Formula & Symmetry & System & Method & Remark & Result & experiment \\
\hline
monoclinic MgO₆Sn₄Zn & #8 & nanosheet, 1L & r²SCAN+D3(BJ) & - & cleavage energy E_cl 0.4 J m-2 & - \\
orthorhombic Sb₃Sc₄Se & #25 & tellurium incorporated on the selenium sublattice, 1-in-4 replacement & PBEsol & - & substitution energy E_sub 0.6 eV & - \\
tetragonal Al₂AuCu₃(001) slab & #141 & 23.0 Å slab & r2SCAN & - & work function Φ 4.6 eV & - \\
triclinic C₄HfNb₅ & #2 & - & HSE06 & - & DOS near E_F (about ±0.4 eV) 0.311 states/eV per atom & - \\
tetragonal Al₂Co₃Mg(110) slab & #123 & 4.0 Å slab & PBEsol+DMFT & - & maximum dynamically screened moment of a d shell in the paramagnetic state 0.743 Bohr magnetons; largest unscreened (instantaneous) d-shell local moment 1.487 Bohr magnetons; mass enhancement m*/m 2.278 & - \\
HfTi4NbN6 & Pm & neutral B interstitial, 24-atom cell & r2SCAN & - & max. displacement of host atoms 0.448 angstrom & - \\
Nb2TiVO8 & Imm2 & (100) surface, 10.0 Å film & PBEsol & doubtful: a label or description may not fit the structure that was computed & magnetic moment 0.2 μB/atom & - \\
NpOSe & P4/nmm & As substituting for Se, 1 in 8 & PBEsol & doubtful & DOS near E_F (about ±0.4 eV) 1.731 states/eV per atom; degree of spin polarisation around E_F 92.79 % & - \\
Mo₂SSeTe₂ & - & nanosheet & N12 & doubtful & ionization potential (IP) 4.9 eV & - \\
cubic La₄PoTe₃ & #221 & neutral tellurium monovacancy, 32-atom host supercell, chemical potentials taken from the elemental phases & HSE06 & doubtful: it includes the strain energy of another functional's geometry & defect formation enthalpy ΔH_f 4.2 eV & - \\
tetragonal PtSi₂Zr₂(100) slab & #127 & 6.3 Å slab & LDA & - & E_vac − E_CBM 3.9 eV & - \\
monoclinic Al₄GeN₆Zn & #8 & neutral aluminum monovacancy (site 1 of 2), 36-atom host supercell & r2SCAN & - & calculated largest gap near E_F 2.145 eV; calculated ε(lowest unoccupied) − ε(highest occupied) 0.000 eV & - \\
tetragonal CaCo₂Sn₂(100) slab & #139 & 8.3 Å slab & vdW-DF-cx+SOC & - & calculated E_gap 0.0 eV & - \\
orthorhombic Mn₂NPY(100) slab & #63 & 5.4 Å slab & PBEsol & - & surface energy per unit area 2.3 J m-2 & - \\
SrO & P63/mmc & (10-11) surface, 11.9 Å film & PBEsol & - & surface energy per unit area 1.0 J m-2 & - \\
body-centered tetragonal protactinium & - & scandium substitutional, 1-in-32 replacement & PBEsol & - & substitution energy E_sub 0.6 eV & - \\
CaNbPd6 & P4/mmm & neutral Pd vacancy (next to 4 Nb and 8 Pd), 32-atom cell & r2SCAN & - & average outward displacement of the defect's nearest neighbors -0.063 angstrom; max. displacement of host atoms 0.099 angstrom & - \\
monoclinic Pb₄S₃Se(010) slab & #11 & 8.4 Å slab & HISS+SOC & - & calculated E_gap 1.7 eV & - \\
rhombohedral Ir₃S₈ & #148 & - & PBEsol & - & volume per atom 16 Å³ per atom & - \\
monoclinic Nb₂Ru₇Ta₂Ti₃ & #6 & - & r2SCAN & - & a-axis length 7.148 angstrom; cell parameter along the b axis 3.077 angstrom; c-axis length 9.702 angstrom & - \\
rock-salt indium nitride & #225 & - & PBEsol & - & DOS near E_F (about ±0.4 eV) 0.179 states/eV per atom & - \\
rhombohedral CoO₆PtSr₃ & #167 & iron incorporated on the cobalt sublattice, 1-in-4 replacement & r2SCAN & doubtful: the run may have ended in a false, metastable or unconverged electronic or spin state & doped-site bond distance d_avg, averaged over the 6 nearest neighbours 2.122 angstrom & - \\
NbMoNi2Al4 & P-4m2 & neutral Al vacancy (next to 4 Al, 4 Nb and 4 Ni), 32-atom cell & r²SCAN+SOC & - & DOS near E_F (about ±0.4 eV) 0.786 states/eV per atom & - \\
monoclinic AgLa₃O₆ & #10 & - & PBEsol & - & strong-absorption onset (α = 10 μm⁻¹) 2.033 eV; reflectance (589 nm) 25.35 %; real part of the complex refractive index at 589 nm 2.903; 589 nm extinction coefficient 0.568; real part of the complex refractive index at 193 nm 2.292; 193 nm extinction coefficient 1.198 & - \\
monoclinic Bi₃Ca₂(100) slab & #12 & 12.0 Å slab & LDA & - & work function Φ 4.5 eV & - \\
Ruddlesden–Popper O₇Sr₃Ti₂ & - & scandium incorporated on the titanium sublattice, 1-in-8 replacement & HSE06 & - & calculated largest gap near E_F 2.989 eV; calculated ε(lowest unoccupied) − ε(highest occupied) 0.000 eV; total magnetic moment per cell 1 Bohr magnetons; maximum spin magnetic moment on a single atom 0.142 Bohr magnetons & undoped O7Sr3Ti2 (I4/mmm): band gap = 3.44 eV (powder, 295 K, diffuse reflectance) \\
CdHgTe₂ & - & (001)-oriented slab, about 12 Å thick, orientation given in the ordered crystal's axes, with sulfur in place of the outermost tellurium & HSE06 & - & calculated smallest direct gap 1.205 eV & - \\
monoclinic MoTe₆V₂ & #12 & nanosheet, 1L & r²SCAN+D3(BJ) & - & DOS near E_F (about ±0.2 eV) 0.325 states/eV per atom & - \\
orthorhombic dicalcium manganate & #64 & neutral oxygen monovacancy (6-fold site), 28-atom host supercell & PBEsol+SOC & not the ground state; doubtful: the moment doesn't fit the electron count, so bands are partly filled on this k-mesh & total magnetic moment per cell 13.76 Bohr magnetons; maximum spin magnetic moment on a single atom 3.280 Bohr magnetons; maximum absolute m_orb over all atomic sites 0.018 Bohr magnetons & - \\
chalcopyrite copper gallium telluride & #122 & chromium incorporated on the gallium sublattice, 1-in-10 replacement & HSE06 & - & substitution energy E_sub 1.1 eV & - \\
Ti3Pd7 & C2/m & - & r2SCAN & - & minimum interatomic distance 2.658 angstrom & - \\
tetragonal Al₂Co₃Ti₅(110) slab & #123 & 4.0 Å slab & BEEF-vdW & - & work function Φ 4.2 eV & - \\